Calculated properties

According to SevenNet-0 (machine-learned potential), EuMn4P4Sc [P2/m, No. 10] (+0.8% [010] uniaxial strain) has a volume of 16.1 Å³ per atom.
At the GFN1-xTB (tight binding) level, O8Ti3Zr [C222, No. 21] shows a volume of 10.8 Å³ per atom.
At the PET-OMAD-S (machine-learned potential) level, Cd2HgS3 [P3m1, No. 156] shows a volume of 24.9 Å³ per atom.
At the GFN1-xTB (tight binding) level, white tin (tin) shows a volume of 22.2 Å³ per atom. In the lab, it shows a volume of 27.05 Å³/atom (diffraction).
At the Tersoff (force field) level, silica (SiO2) [Pna21, No. 33] shows a volume of 15.8 Å³ per atom. When SiO2 (P3121) is measured, the volume is 12.58 Å³/atom (diffraction).
At the DFT (PBEsol) level, GeRu4Si3 [R3, No. 146] shows a volume of 13.2 Å³ per atom.
According to MACE-MPA-0 (machine-learned potential), cubic zinc telluride (+1.5% isotropic strain within the (001) plane) has a volume of 30.2 Å³ per atom. When unstrained ZnTe (F-43m) is measured, the volume is 28.22 Å³/atom (diffraction).
At the PET-OMat-S (machine-learned potential) level, Ti2Nb3CrN6 [P3m1] (+2% uniaxial strain along [11-20]) shows a volume of 10.2 Å³ per atom.
According to DFT (PBE), Co3Pd [P-6m2, No. 187] has a volume of 12.2 Å³ per atom.
According to PET-OMAD-S (machine-learned potential), MgCd2Zn2Te5 [Imm2] (-1% biaxial strain in the (001) plane) has a volume of 31.2 Å³ per atom.
According to WC, Au4BiIn [R3, No. 146] has a volume of 20.3 Å³ per atom.
At the DFT (PBE) level, Al2Ni2PtRu [P4mm, No. 99] shows a volume of 13.0 Å³ per atom.
At the SevenNet-0 (machine-learned potential) level, NaTiO2 [R3m] shows a volume of 11.0 Å³ per atom.
According to optB88-vdW, hcp Ru [P63/mmc] (-0.5% biaxial strain in the (0001) plane) has a volume of 13.9 Å³ per atom. Measurements on unstrained Ru (P63/mmc) find a volume of 13.57 Å³/atom (diffraction).
At the MACE-MPA-0 (machine-learned potential) level, Ca2SbSn [Amm2, No. 38] (+2.4% isotropic strain within the (010) plane) shows a volume of 31.1 Å³ per atom.
At the DFT (PBEsol) level, PdCl2 [Pnnm] shows a volume of 25.0 Å³ per atom. In the lab, PdCl2 (Pnnm) shows a volume of 23.33 Å³/atom (diffraction).
At the MACE-MPA-0 (machine-learned potential) level, AlBGa2N4 [P3m1, No. 156] (at 4 gigapascals) shows a volume of 9.8 Å³ per atom.
According to GFN1-xTB (tight binding), molybdenum sulfide selenide (MoSeS) [C2/m, No. 12] (+1% isotropic strain within the (100) plane) (remark: doubtful: it relaxed to a cell whose proportions differ from the given one's by over 8%) has a volume of 19.4 Å³ per atom.
At the DFT (PBEsol) level, Al8Mn4Sc [I4/mmm, No. 139] (+0.5% [100] uniaxial strain) shows a volume of 14.0 Å³ per atom. Measurements on unstrained Al8Mn4Sc (I4/mmm) find a volume of 14.99 Å³/atom (diffraction).
According to DFT (PBEsol), GeO8SiZn4 [I-4, No. 82] (+1.5% [001] uniaxial strain) has a volume of 11.7 Å³ per atom.
At the PBE+D3(BJ) level, titanium dibromide (TiBr2) [P-3m1, No. 164] shows a volume of 22.6 Å³ per atom.
According to CHGNet 0.3.0 (machine-learned potential), AsCrCuI [R3m, No. 160] (+2% isotropic strain within the (0001) plane) has a volume of 25.0 Å³ per atom.
According to PET-OMAD-S (machine-learned potential), 4H-Cu [P63/mmc] has a volume of 11.3 Å³ per atom. Experiment gives Cu (Fm-3m) a volume of 11.81 Å³/atom (diffraction).
According to DFT (LDA), HfTi2VO8 [Cmmm] (+1.6% biaxial strain in the (010) plane) has a volume of 10.7 Å³ per atom.